Q: What does r2SCAN+rVV10 give for α-InCl (P213)?
A: The mean atomic volume is 28.0 Å³ per atom.
Measurements on it find a volume of 29.56 Å³/atom (diffraction).